ordered In$_{0.5}$Ga$_{0.5}$P$_{0.5}$As$_{0.5}$ in P3m1, external pressure of 1 GPa; GFN1-xTB (tight binding); frequency of the lowest Γ-point optical mode (negative values denote imaginary frequencies) 35.64 cm^-1
CuZnInSb2 in Pmmm; DFT-PBE; average volume per atom 23.7 Å³ per atom
SrRuO$_{3}$ (SRO) in C2/m; SevenNet-l3i5 (machine-learned potential); average volume per atom 13.4 Å³ per atom; vs lab value: SrRuO3 (Pnma): volume = 12.08 Å³/atom (diffraction)
Bi$_{2}$Cd in I4/mmm; DFT (LDA) (remark: without LO-TO splitting); ω$_{max}$(Γ) 108 cm^-1
Sr3Nb2S7 in C2/m, at 1 GPa; DFT-PBEsol; distance from S to its farthest first-shell neighbor 2.456 Å; relative volume change -1.234 %
ordered GeS$_{0.25}$Se$_{0.5}$Te$_{0.25}$ in Pm; DFT-PBEsol; theoretical smallest direct gap 0.632 eV
Ba$_{2}$LaO$_{6}$Ta in C2/m, -1% equibiaxial strain in (001); DFT-PBEsol; average volume per atom 15.8 Å³ per atom
Al$_{7}$Nb$_{3}$Ni$_{2}$ in Fmmm; DFT-PBE (remark: doubtful: it includes the strain energy of another functional's geometry); ΔE$_{f}$ -0.22 eV/atom
AgCrSeTe in R3m, +3% equibiaxial strain in (0001); DFT-PBE; largest on-site spin moment 2.814 μ_B
O3-sodium cobalt oxide; revPBE; average volume per atom 9.9 Å³ per atom
BiCsF$_{4}$ in R-3m; DFT (r2SCAN); ΔE$_{f}$ -2.75 eV/atom
CGe$_{2}$Mn$_{2}$Y in P4/mmm, alternating spin-up and spin-down (110) planes; DFT-PBE; ρ 7.000 g cm⁻³; average distance from each atom to its closest neighbor 2.259 Å
CuZn2InSe4 in I-42m; DFT (LDA) (remark: without LO-TO splitting); ω$_{max}$(Γ) 232 cm^-1
ordered In$_{0.5}$Al$_{0.5}$Sb in P3m1; DFT (r2SCAN); average volume per atom 32.3 Å³ per atom
1T-HfS2 in P-3m1, +1.5% biaxial strain in the (0001) plane; DFT (r2SCAN); directionally averaged hole effective mass (harmonic mean) 0.677 m_e
MoCSi in I4mm, +0.8% biaxial strain in the (001) plane; PET-OMat-S (machine-learned potential) (remark: without LO-TO splitting); ω$_{max}$(Γ) 452 cm^-1
Al$_{2}$Cr$_{2}$O$_{9}$Sb$_{2}$ in Pbam; PBE+U; net magnetic moment μ 0.00 Bohr magnetons per atom
SrPbHf2O6 in P4/mmm; DFT-PBE; ΔE$_{f}$ -2.94 eV/atom
MoS$_{4}$Zr in P-6m2, +2% equibiaxial strain in (0001); rev-vdW-DF2; theoretical VBM–CBM gap 0.00 eV
CoPt2NiV4 in Pm; DFT-PBE; average first-shell bond length around the V site 2.626 Å
C15 NbCr2 in Fd-3m, +2.4% biaxial strain in the (001) plane; PET-OMAD-S (machine-learned potential); strain energy 6.214 meV/atom; avg. in-plane stress (+ = tension) 3.503 GPa
wurtzite InP in P63mc; DFT (LDA); CBM effective mass 0.06 m_e; vs lab value: InP (P63mc): electron mass = 0.078 m_e (nanostructure, along c, magneto-photoluminescence up to 29 T)
Na3Y3Se5S in Cm; CHGNet 0.3.0 (machine-learned potential); average volume per atom 25.6 Å³ per atom
Ta2NbMoSe8 in Imm2, +3.6% biaxial strain in the (010) plane, other dimensions held; r2SCAN+rVV10 (remark: doubtful); average DOS within approximately ±0.4 eV of the Fermi level 0.561 states/eV per atom
HgMgS2 in P3m1; DFT-PBE (remark: doubtful); static dielectric constant 12.7
wurtzite GaP in P63mc, +1.2% uniaxial strain along [11-20]; DFT-PBE; strain energy 1.217 meV/atom; uniaxial stress (+ tensile, − compressive) 1.553 GPa
AsO$_{10}$SbTa$_{2}$ in Pm, external pressure of 10 GPa; DFT-PBE; average volume per atom 12.9 Å³ per atom
ordered PtNiGe$_{0.5}$Si$_{1.5}$ in Pm, uniaxial [100] strain of +2%, laterally clamped; DFT-PBEsol; average DOS within approximately ±0.2 eV of the Fermi level 0.260 states/eV per atom; strain energy 4.375 meV/atom; uniaxial stress (+ tensile, − compressive) 5.490 GPa
ordered CoPdSi$_{0.5}$Ge$_{0.5}$ in Pm; PET-OMat-S (machine-learned potential) (remark: without LO-TO splitting); ω$_{max}$(Γ) 396 cm^-1
simple cubic Bi in Pm-3m, started as Pm-3m; DFT-PBEsol (remark: doubtful); average DOS within approximately ±0.4 eV of the Fermi level 0.544 states/eV per atom
Ba$_{2}$O$_{6}$PbTi in P4mm; DFT-PBE; bulk modulus B$_{0}$ 103 GPa
Hf2Ti2VN5 in R-3m; LAK; average volume per atom 10.4 Å³ per atom